Calculated properties

compound, space group, system, functional, remark, result, expt.
HfZrO4, C2/m, "Sb substituting for Zr, 25% Sb", GGA-PBEsol, -, calculated widest gap near the Fermi level 2.135 eV; calculated gap between filled and empty levels 0.193 eV, -
C, R-3m, "sheet, 4 layers", rev-vdW-DF2, without LO-TO splitting, top optical phonon 1574 cm⁻¹, -
TaW3Se4Te4, P3m1, "Br substituting for Te (site 2 of 4), 1 in 12", r²SCAN+rVV10, -, lattice constant a 3.451 Å; lattice constant c 27.11 Å; mean distance from the doped site to its 3 nearest neighbours 2.621 Å; change in volume per atom -0.810 %, -
rutile HfO2(001), -, 6.4 Å slab, HSE06@PBE, -, ionization potential 7.71 eV, -
NbWO4(010), #65, 10.6 Å slab, GGA-PBE, -, work function 4.53 eV, -
CuAl2-type Ta2Ni, I4/mcm, "Co substituting for Ni, 25% Co", GGA-PBEsol, -, lattice constant a 6.136 Å; lattice constant c 4.837 Å; mean distance from the doped site to its 10 nearest neighbours 2.559 Å; change in volume per atom -0.239 %, -
trirutile Ta2MgO6(001), -, 18.4 Å slab, PBE0@PBE, -, calculated band gap 5.36 eV, "Ta2MgO6 (P42/mnm): optical gap = 4.28 eV (at an unstated temperature, from the absorption edge in transmission, on a single crystal)"
GaAlO3, -, "Hg substituting for Ga in a sheet, 1 in 7", r²SCAN+rVV10, doubtful, ionization potential 8.58 eV, -
orthorhombic SnAg3(100), -, 4.8 Å slab, DFT-LDA, -, density of states within about 0.2 eV of the Fermi level 0.452 states/eV per atom, -
Ge4H, -, "two-dimensional structure, H → Br in the outermost H layer", GGA-PBEsol, -, mean distance to the nearest neighbour 2.398 Å; height between the outermost atoms 15.20 Å; distance from a replaced site to the nearest atom of the rest of the film 2.313 Å, -
InNiTh, #189, "Pt_Ni (next to 3 In and 6 Th), x_Pt = 11.1%", r²SCAN, -, density of states within about 0.4 eV of the Fermi level 0.551 states/eV per atom, -
ZnBeO2, #122, "Ag_Zn, 1 of 10 replaced", PBE+D3(BJ), doubtful: it includes the strain energy of another functional's geometry, substitution energy 3.83 eV, -
Ca3Ag3P2Bi, P3, "Se substituting for P (next to 3 Ag and 6 Ca), 1 in 6", GGA-PBE, -, substitution energy -0.15 eV, -
Hf4C3N, #65, "S_N, 1 of 4 replaced", GGA-PBE, doubtful: it includes the strain energy of another functional's geometry, substitution energy 2.18 eV, -
Al3NPAs(11-20), #156, 3.7 Å slab, GGA-PBEsol, -, ionization potential 5.58 eV, -
1T'-TaTe2, C2/m, -, r²SCAN+D3(BJ), -, mean spacing of the layers 6.743 Å, -
Hf6CoBi2, P-62m, -, WC, -, density of states within about 0.4 eV of the Fermi level 0.731 states/eV per atom, -
alpha-quartz GeO2, -, -, r²SCAN, -, volume 13.6 Å³ per atom, "volume = 13.54 Å³/atom (298 K, diffraction)"
Nb2TiCN2(010), #44, 4.3 Å slab, optB88-vdW, -, calculated band gap 0.00 eV, -
monoclinic NaOH(010), -, 5.1 Å slab, HSE06@PBE, -, ionization potential 5.63 eV, -
InTl(110), #74, 11.3 Å slab, PW91, doubtful, density of states within about 0.2 eV of the Fermi level 0.537 states/eV per atom, -
InCsTe3(010), #14, 13.3 Å slab, HSE06@PBE, -, electron affinity 2.80 eV, -
ZnLi3Ag4, #229, -, PBE+D3(BJ), doubtful: it includes the strain energy of another functional's geometry, energy of mixing from AgZn and AgLi in the Pm-3m structure -28.38 meV/atom, -
NbTiSi4, #22, -, PW91, doubtful: it includes the strain energy of another functional's geometry, energy of formation -0.51 eV per atom, -